Within HSEsol, Se1 Te3 W2 (P3̄m1) (ordering with P3̄m1 symmetry, 5% of pairs unlike) is found to have a calculated E_gap of 0.70 eV.

Within DFT-PBEsol, In1 N2 Y1 (R3̄m) is found to have a bulk modulus of 172 GPa.

MoPb2 (I4/mmm) was studied in MACE-MPA-0 (machine-learned potential) (remark: without LO-TO splitting), where its ω_max(Γ) equals 137 cm^-1.

Within MACE-MPA-0 (machine-learned potential), Ag1 Cu2 Ti1 W1 (I4mm) is found to have a cell volume per atom of 14.9 Å³ per atom.

Within DFT (LDA), As3 Ga1 In3 P1 (Pmm2) is found to have a cell volume per atom of 25.5 Å³ per atom.

Within MACE-MPA-0 (machine-learned potential), B2 RhZr is found to have a cell volume per atom of 18.0 Å³ per atom. As measured, it has a volume of 17.24 Å³/atom (diffraction).

Within CHGNet 0.3.0+D3(BJ) (machine-learned potential), In4Te2SeS (P3m1) (-0.5% biaxial strain in the (0001) plane) (remark: doubtful: it relaxed to a cell whose proportions differ from the given one's by over 8%) is found to have an E_strain of 0.121 meV atom⁻¹ and an avg. in-plane stress (+ = tension) of -0.139 GPa.

C2 Nb1 Ta1 (R3m) was studied in PET-OMAD-S (machine-learned potential), where its frequency of the lowest Γ-point optical mode (negative values denote imaginary frequencies) equals 101.1 cm^-1.

Mo1 N2 Zr1 (P6̄m2) (cell parameters taken from HfZrN₂) was studied in DFT-PBE, where its mean NN distance equals 2.265 Å and its mean bond length between the Mo site and its 6 nearest neighbours equals 2.243 Å.

Within MS2, WZrS4 (C2) (remark: doubtful: it includes the strain energy of another functional's geometry) is found to have a ΔE_f of -0.62 eV atom⁻¹.

MnFe2Ge (R-3m) (+3% biaxial strain in the (0001) plane) was studied in SevenNet-0 (machine-learned potential), where its cell volume per atom equals 12.1 Å³ per atom.

Within DFT-PBEsol, CsKBrI (P4mm) (-1% biaxial strain in the (100) plane) is found to have a lattice parameter c of 7.394 Å, a theoretical density of 3.410 g/cm³, a mean NN distance of 3.425 Å, a shortest Cs–neighbor distance in the first coordination shell of 3.538 Å, a longest Cs–X distance (X = first-shell neighbor) of 3.706 Å and a strain along the (100) plane normal of 0.880 %.